Simulation summary

Mn2Hf2CSi2 (No. 139) by GGA-PBEsol => net magnetization 0.25 μB per atom
Cd4OS3 (Pmn21), -3% uniaxial strain along [100] by HSE => cell length a 7.820 Å, lattice constant b 7.077 Å, lattice parameter c 6.578 Å, ρ 5.126 g/cm3, average nearest-neighbour interatomic distance 2.335 Å, shortest O–neighbor distance in the first coordination shell 2.211 Å
ScGe3S6H3 (No. 160) by WC (remark: doubtful: it includes the strain energy of another functional's geometry) => ΔHf -0.24 eV per atom
CrRh6Sn (No. 123) by MS1 => electronic density of states near the Fermi level (within about 0.2 eV) 0.682 states/eV per atom, spin polarization near EF 19.80 %, largest single-site spin moment (m_max) 2.015 Bohr magnetons
Ta2IrGe2 (No. 127) by r²SCAN => cell length a 6.215 Å, lattice parameter c 4.151 Å, ρ 14.49 g/cm3, average nearest-neighbour interatomic distance 2.534 Å
C24H18NPS (No. 2), P = 2 GPa by MACE-MPA-0+D3(BJ) (machine-learned potential) => V/N 9.5 Å³ per atom; vs expt.: C24H18NPS (P-1) at ambient pressure: volume 10.67 Å³/atom (293 K, diffraction)
Cr3Fe (No. 63), (001) biaxial strain, ε∥ = -2.4%, ε⊥ = 0 by r²SCAN (remark: doubtful) => spin polarization near EF 67.03 %, largest single-site spin moment (m_max) 1.958 Bohr magnetons, strain energy 84.19 meV atom⁻¹, average of the two in-plane principal stresses (tension taken as positive) -24.61 GPa
rutile-type ZrO2 by HSE06+BSE => BSE refractive index at 589 nm 2.303; vs expt.: ZrO2 (cubic, Fm-3m): refractive index 2.16
CeGa (No. 221) by GGA-PBEsol => V/N 22.9 Å³ per atom
Pt2PdMn3 (No. 156) by PBEsol+DMFT (remark: not the ground state) => largest long-lived d-shell local moment in the paramagnetic state 3.913 Bohr magnetons, largest equal-time local magnetic moment of any d shell 4.013 Bohr magnetons
YIn5AlN7 (No. 160), -1% isotropic strain within the (0001) plane by r²SCAN => cell length a 3.241 Å, lattice parameter c 56.07 Å, ρ 7.697 g/cm3, average nearest-neighbour interatomic distance 2.283 Å, shortest N–neighbor distance in the first coordination shell 2.166 Å, maximum first-shell N–neighbour separation r_max 2.343 Å
C10H6Te2 (No. 2) by HSE06+D3 => ρ 2.672 g/cm3, average nearest-neighbour interatomic distance 1.260 Å, cell length a 5.791 Å, lattice constant b 8.154 Å, lattice parameter c 10.41 Å, Te-site bond length averaged over the 2 nearest neighbours 2.073 Å